[PBEsol] KO6Ti2Y [No. 38], on the lattice of KYHf2O6: theoretical minimum direct energy gap = 2.915 eV
[SevenNet-l3i5 (machine-learned potential)] Gd2O3 (gadolinium oxide) [No. 115]: elastic modulus C44 = 22.60 GPa, Hill-averaged Poisson ratio = 0.332, polycrystalline P-wave velocity = 4.798 km/s, transverse acoustic velocity v_T in polycrystalline form = 2.404 km/s, Θ_D (elastic) = 314.5 K; vs experiment: Gd2O3 (C2/m): Debye temperature = 362 K (polycrystal, from elastic constants, sonic resonance); Gd2O3 (cubic, Ia-3): Poisson's ratio = 0.276 (293 K)
[PBE] C6Si5Zr [No. 156]: ρ = 3.673 g/cc, avg. NN distance r_NN = 1.920 Å, lattice parameter a = 3.168 Å, c lattice constant = 15.80 Å, mean Zr-site bond distance (CN = 4) = 2.128 Å
[GFN1-xTB (tight binding)] Pt [Fm-3m], at 3 GPa: volume per atom = 17.0 Å³ per atom; vs experiment: Pt (Fm-3m) at ambient pressure: volume = 15.08 Å³/atom (diffraction)
[PBE] trigonal platinum dibismuthide [No. 157]: volume per atom = 27.2 Å³ per atom; vs experiment: PtBi2 (Pa-3): volume = 25.09 Å³/atom (diffraction)
[MACE-MPA-0 (machine-learned potential)] CuO (cupric oxide) [No. 131], +4.5% shear strain between [110] and [001]: lowest Γ-point phonon frequency excluding acoustic modes (imaginary reported as negative) = 141.3 cm-1
[Stillinger-Weber (force field)] CdHgS2 [P-4m2], -2.25% biaxial strain in the (001) plane, other dimensions held (remark: without LO-TO splitting): top zone-centre optical mode = 382 cm-1
[PBEsol] AuCs [No. 221]: ρ = 7.547 g/cc, avg. NN distance r_NN = 3.612 Å, lattice parameter a = 4.171 Å, mean Cs-site bond distance (CN = 8) = 3.612 Å; vs experiment: density = 7.065 g/cm³ (CsCl type), a = 4.262 Å (diffraction)
[optB88-vdW] β-cobalt, -0.5% uniaxial strain along [110]: total magnetic moment per atom = 1.59 μB per atom; vs experiment: unstrained Co (fcc, Fm-3m): saturation moment per atom = 1.8 μB
[MACE-MPA-0 (machine-learned potential)] CdO6Zn5 [No. 156]: bulk modulus B = 118 GPa
[PBEsol] AgCuRu [No. 156]: ρ = 10.90 g/cc, avg. NN distance r_NN = 2.613 Å, lattice parameter a = 2.681 Å, c lattice constant = 6.669 Å, mean Ru-site bond distance (CN = 12) = 2.697 Å
[HSE06] AlLa5O9 [No. 146]: theoretical E_gap = 5.51 eV
[r2SCAN] Bi2S3 (bismuth sulfide), atomically thin sheet, +2% biaxial strain in its plane: hole effective mass m_h* harmonically averaged over directions = 1.097 m_0, strain energy = 6.559 meV per atom, avg. in-plane σ_2D (tension > 0) = 1.856 N/m
[PBEsol] AlGa2InO6 [No. 146], +0.5% uniaxial strain along [0001]: volume per atom = 10.1 Å³ per atom
[PBEsol] InLaLi2 [No. 225]: N(E) within ~0.2 eV of E_F = 0.275 states/eV per atom, average v_F = 3.733 10⁵ m/s
[PBE] Bi2NaSb2Sc [No. 6]: lattice parameter a = 4.622 Å, lattice parameter b = 4.326 Å, c lattice constant = 8.773 Å, ρ = 7.155 g/cc, avg. NN distance r_NN = 3.150 Å, cell angle beta (conventional cell) = 105.2 deg
[PBE] O6Pb2SnZr [No. 99] (remark: doubtful): c lattice constant = 8.392 Å
[PET-MAD-S 1.6 (machine-learned potential)] RbWAs2F [P4/mmm]: lowest Γ-point phonon frequency excluding acoustic modes (imaginary reported as negative) = 56.73 cm-1
[PBE] HgMgS2 [No. 156]: hole effective mass m_h* harmonically averaged over directions = 0.342 m_0, Hill-averaged shear modulus G_H = 16.85 GPa, VRH Young's modulus = 45.68 GPa, elastic modulus C11 = 77.02 GPa, elastic modulus C12 = 44.71 GPa
[PBE+U] F7Fe2Na3 [No. 139]: total magnetic moment per atom = 0.00 μB per atom
[PBEsol] AlC3TaZr [No. 15]: N(E) within ~0.4 eV of E_F = 0.207 states/eV per atom
[MACE-MPA-0 (machine-learned potential)] CdSnO3 (cadmium metastannate) [No. 12]: bulk modulus B = 95 GPa; vs experiment: CdSnO3 (phase not stated): bulk modulus = 185 GPa
[PBE] LaNi2As2 [P4/nmm], -2.4% biaxial strain in the (001) plane: volume per atom = 16.9 Å³ per atom
[PBE+D3(BJ)] WMoS2Se2 [Pm], -1.5% biaxial strain in the (001) plane (remark: doubtful): electron effective mass = 0.50 m_0